AcLuTe3 in Cmcm
functional: HISS
atomic volume: 34.4 Å³/atom

TlGaSSe in P63mc
functional: HSE06+D3(BJ)
atomic volume: 24.6 Å³/atom

TiMoAl in P63/mmc
functional: DFT (r2SCAN)
atomic volume: 15.6 Å³/atom

rutile GeO2 in P42/mnm, +2% uniaxial strain along [001]
functional: PET-OMat-S (machine-learned potential)
atomic volume: 9.8 Å³/atom
measured: unstrained GeO2 (P42/mnm): volume 9.22 Å³/atom (diffraction)

Mn3Ge in I4/mmm, -1% biaxial strain in the (100) plane
functional: DFT (r2SCAN)
remark: not the ground state
atomic volume: 13.0 Å³/atom

L11 PtCu
functional: EAM (force field)
atomic volume: 12.8 Å³/atom

AuCu in C2/m
functional: PET-MAD-S 1.6 (machine-learned potential)
atomic volume: 14.6 Å³/atom
measured: AuCu (P4/mmm): volume 14.39 Å³/atom (diffraction)

SiSn in P63mc
functional: DFT-LDA
atomic volume: 25.9 Å³/atom

CaCuRuSi2 in I-4m2
functional: r2SCAN-L
atomic volume: 16.4 Å³/atom

Mg2InHf3Ir6 in Immm
functional: BEEF-vdW
atomic volume: 16.8 Å³/atom

CdAsP in I212121
functional: DFT (r2SCAN)
atomic volume: 23.9 Å³/atom

Ca2SnTe3 in Immm
functional: DFT (r2SCAN)
atomic volume: 32.8 Å³/atom